Computed values

At the GW (G0W0@r2SCAN) level, SrBe<sub>3</sub>O<sub>4</sub> [P-62c, #190] shows a theoretical bandgap energy of 6.78 eV.

At the HSE06+D3 level, Cs<sub>2</sub>Ba<sub>2</sub>Mg<sub>3</sub>(CO<sub>3</sub>)<sub>6</sub> [R-3, #148] shows a ΔH<sub>f</sub> of -2.18 eV atom⁻¹.

According to r2SCAN+rVV10, a rock-salt yttrium monophosphide(1 0 0) slab [Fm-3m, #225] has a work function of 4.11 eV.

At the r2SCAN+rVV10 level, RbTa<sub>2</sub>PSe<sub>2</sub> [P6<sub>3</sub>/mmc, #194] shows a cell volume per atom of 20.4 A^3/atom.

At the r2SCAN+rVV10 level, the (0001) surface of ZrGe2N4 [R-3m] shows a specific surface energy of 0.28 J/m².

At the r²SCAN level, Dy<sub>3</sub>Cu<sub>4</sub>Ge<sub>4</sub> [Immm, #71] shows a calculated density of 8.99 g/cc, an energy relative to the most stable decomposition products of -26 meV/atom and a DOS(E<sub>F</sub>) of 0.19 per eV per atom.

According to VASP (PBEsol with hybrid band edges), 10^18.9 cm⁻³ K-doped SnS from growth at 475 °C and anion share 1 has a log₁₀(p/cm⁻³) of 19.27, an acceptor ionization energy E<sub>A</sub> of 0.00140 eV, a decimal logarithm of the compensation charge density in cm⁻³ of 12.58 and a μ − μ<sub>sat</sub> of -0.128 eV.

At the r²SCAN level, CuCr2O7 [C2/c] shows a ΔH<sub>f</sub> of -1.53 eV atom⁻¹.

According to VASP (PBE, half hole), the H<sub>3</sub>CO–Si–O–Si(NH)–OCH<sub>3</sub> surface dimer has an O 1s chemical shift of 0.14 eV and a Si 2p CLS (right atom) of 1.78 eV.

At the rev-vdW-DF2 level, Tl<sub>2</sub>SrXeSe<sub>2</sub> [R-3m, #166] shows a ΔH<sub>f</sub> of -0.89 eV atom⁻¹.

According to r2SCAN+rVV10, averaged at 300 K, MgZn<sub>2</sub>F<sub>6</sub> [P-31m, #162] has a mean hole effective mass m<sub>h</sub>* of 3.14 m0.

At the r²SCAN level, Mg<sub>4</sub>Ga<sub>3</sub>B<sub>6</sub> [R-3m, #166] shows a cell volume per atom of 12.1 A^3/atom.

At the r²SCAN level, Na2TiTeO6 [R3] shows an E<sub>ST</sub>(h⁺) of 0.90 eV and a depth of the in-gap state of the self-trapped hole of 2.45 eV.

At the r²SCAN level, Sr3ScGaO6 [R-3c] shows a net spin moment of 0.00 μ_B/atom.

At the DFT code (PBEsol) level, Si: silicon with 1 O and 1 H added, and 1 Si removed, in charge state −1, structure cd5640 shows an energy relative to the initial configuration of -0.54 eV.

According to r²SCAN, NaBO2 [R-3c] has a cell volume per atom of 10.7 A^3/atom. As measured, it has a volume of 11.08 Å³/atom (diffraction).

At the r²SCAN level, PbLu3V4O16 [I-42m] shows a net spin moment of 0.00 μ_B/atom.

According to GGA-PBE, CsSr<sub>4</sub>Pt<sub>2</sub>Ag<sub>2</sub> [Immm, #71] has a net spin moment of 0.00 μ_B/atom.

At the r2SCAN+rVV10 level, a TlCl<sub>2</sub>(1 1 2) slab [I4<sub>1</sub>/a, #88] shows a specific surface energy of 0.18 J/m².

According to GGA-PBE, the (1 0 1) face of potarite (PdHg) has a specific surface energy of 0.69 J/m².

According to GGA-PBE, Th2Hg [I4/mcm] has a ΔH<sub>f</sub> of -0.15 eV atom⁻¹.

At the HSE06+D3 level, ThAl<sub>2</sub>As<sub>2</sub>Te<sub>2</sub> [P-3m1, #164] shows a theoretical minimum direct band gap of 1.20 eV, a calculated density of 5.59 g/cc and an energy relative to the most stable decomposition products of 282 meV/atom.

At the vdW-DF3-opt2 level, Bi2InS4Cl [C2/m] shows a theoretical bandgap energy of 1.44 eV.

According to VASP (PBEsol, Makov-Payne), Si-doped AlGaN (30% Al, [Si] = 10^19 cm⁻³) grown at 750 °C with Δμ(N) = −1 eV has a base-10 logarithm of the conduction-band electron density in cm⁻³ of 19.00 and a donor supersaturation of -0.128 eV.

According to VASP (PBE, initial state), the −1%-strained NC–Si(NH)–O–Si–Cl dimer structure has a N 1s chemical shift of -0.46 eV, a shift in 2p binding energy of the Si atom on the left of 0.69 eV and a Si 2p CLS (right atom) of 1.01 eV.

At the r²SCAN level, pyrochlore La2Ti2O7 [Fd-3m] shows a calculated density of 5.69 g/cc, an energy relative to the most stable decomposition products of 62 meV/atom and a cohesive energy per atom of 6.95 eV atom⁻¹. Experimentally, La2Ti2O7 (P21) has a density of 5.6 g/cm³.

At the r²SCAN level, NpAl<sub>2</sub>Si<sub>2</sub> [P-3m1, #164] shows a calculated density of 5.65 g/cc, an energy relative to the most stable decomposition products of -8 meV/atom, a cohesive energy per atom of 4.51 eV atom⁻¹ and a DOS(E<sub>F</sub>) of 0.40 per eV per atom.

According to r²SCAN, ordered IrGe<sub>0.5</sub>Si<sub>0.5</sub> [P2<sub>1</sub>/m, #11] has a net spin moment of 0.00 μ_B/atom.

According to r2SCAN+rVV10, ε-zirconium dihydride [I4/mmm, #139] has a cell volume per atom of 9.1 A^3/atom. In the lab, it shows a volume of 9.09 Å³/atom (diffraction).

At the optB86b-vdW level, Cu<sub>2</sub>CdI<sub>4</sub> [C2/m, #12] shows a ΔH<sub>f</sub> of -0.31 eV atom⁻¹.

According to G0W0@r2SCAN, SrMgOsO<sub>6</sub> [P-31c, #163] has a theoretical electronic energy gap E<sub>g</sub> in the G0W0 approximation of 2.71 eV.

According to r2SCAN+rVV10, a Nb<sub>3</sub>BS(0 1 0) slab [Cmcm, #63] has a specific surface energy of 0.34 J/m².